Calculated properties

Crystal; Symmetry; Case; Method; Remark; Result; measured
S₃SeSn₂; Pm; two-dimensional crystal, thickness of 2 layers; vdW-DF-cx; -; valence band maximum below the vacuum level 6.3 eV; -
Mg₂S₃Se₃SnZn₃; P31m; (10-10)-oriented surface, d_slab = 12.1 Å; r2SCAN meta-GGA; -; electron affinity 3.3 eV; -
Mg2Cd2SeTe3; Pmmm; neutral Cd-on-Mg antisite, 32-atom cell, from the pure elements; r2SCAN+D3(BJ)-ATM; doubtful: it includes the strain energy of another functional's geometry; formation energy 1.3 eV; -
diamond cubic Si; Fd-3m; -; DFT (PBE); -; bulk modulus K 89 GPa; bulk modulus 99 GPa (experimental reference value)
cubic PdSe₂; -; (100)-oriented surface, d_slab = 6.2 Å; r2SCAN meta-GGA; doubtful: the gap is so narrow that the bands may be crossed or inverted; computed minimum direct energy gap 0.722 eV; -
zircon-type BiO₄V; -; (110)-oriented surface, d_slab = 5.2 Å; DFT (PBE); -; valence band maximum below the vacuum level 7.7 eV; -
HfN₄Zr₃; Pmmm; bismuth at the zirconium position (BiZr) (site 1 of 2), with 16.7% bismuth; r2SCAN meta-GGA; -; mean density of states in a window of roughly ±0.4 eV centred on E_F 0.297 states/eV per atom; -
KSbO3; R-3; -; DFT (PBE); -; "lattice constant a 5.480 Å; c-axis lattice parameter 18.59 Å; density 4.304 g/cm³; mean NN distance 2.146 Å; shortest interatomic contact 2.029 Å"; a = 5.361, c = 18.211 Å (diffraction)
MoNbReS₆; -; neutral sulfur vacancy (VS) (next to 1 Mo and 2 Re) in a sheet, 27 atoms per supercell, pure elements as reference; DFT (PBE); -; formation energy 2.6 eV; -
GeSi3H; -; sheet, with F for the outermost H; DFT (PBE); -; valence band maximum below the vacuum level 7.0 eV; -
alpha-GeS; -; two-dimensional crystal, thickness of 3 layers; DFT-LDA; -; energy of cleavage 0.5 J/m2; -
cristobalite-type AlO₄P; I-4; -; DFT (PBE); -; "lattice constant a 5.079 Å; c-axis lattice parameter 7.460 Å; density 2.104 g/cm³; mean NN distance 1.578 Å; average distance from P to its 4 nearest neighbors 1.542 Å"; AlO4P (trigonal, P3121): density 2.56 g/cm³ (single crystal, 298 K)
hexagonal FeTe; P6₃/mmc; (11-20)-oriented surface, d_slab = 8.0 Å; rVV10; doubtful: it includes the strain energy of another functional's geometry; surface energy per unit area 0.8 J/m2; -
Al₄Ni₃; C2/m; (001)-oriented surface, d_slab = 18.6 Å; RPBE; -; electron work function 4.2 eV; -
BiSbTe₃; C2/m; two-dimensional crystal, 1-layer slab; PBEsol+D3; -; electron band mass 0.10 m₀; -
Sb₄Se₃Te₃; C2/m; (010)-oriented surface, d_slab = 8.3 Å; WC; -; electron affinity 4.0 eV; -
zincblende HgTe; -; (110)-oriented surface, d_slab = 6.9 Å; DFT (PBEsol); -; electron affinity 4.1 eV; HgTe (F-43m): electron affinity 5.5 eV
PtCoAl; I4mm; (100) surface, 6.9 Å film; DFT-LDA; -; computed band-gap energy 0.0 eV; -
Mo₃Re; P4/mmm; neutral molybdenum vacancy (VMo) (next to 8 Mo), 32-atom supercell, Re-rich conditions; r2SCAN meta-GGA; -; formation energy 2.3 eV; -
Al₄GaInN₆; P3m1; neutral nitrogen vacancy (VN) (site 1 of 6), simulation box of 36 atoms; DFT (PBE); doubtful; net magnetic moment of the simulation cell (spin only) 0.986 μB; -
Al₂B₃P₅; Cm; (010)-oriented surface, d_slab = 5.1 Å; HSE06@PBE; -; computed band-gap energy 0.7 eV; -
Si₂Zr; Cmcm; (001)-oriented surface, d_slab = 9.1 Å; DFT (PBEsol); -; surface energy per unit area 1.7 J/m2; -
GeSiSn₂; P3m1; bismuth at the tin position (BiSn) (next to 4 Sn), with 25% bismuth; rSCAN; -; mean density of states in a window of roughly ±0.4 eV centred on E_F 0.336 states/eV per atom; -
Heusler Ag₂InLi; Fm-3m; manganese at the lithium position (MnLi), 1/8 substitution; DFT (PBE); doubtful: it includes the strain energy of another functional's geometry; substitutional energy 1.2 eV; -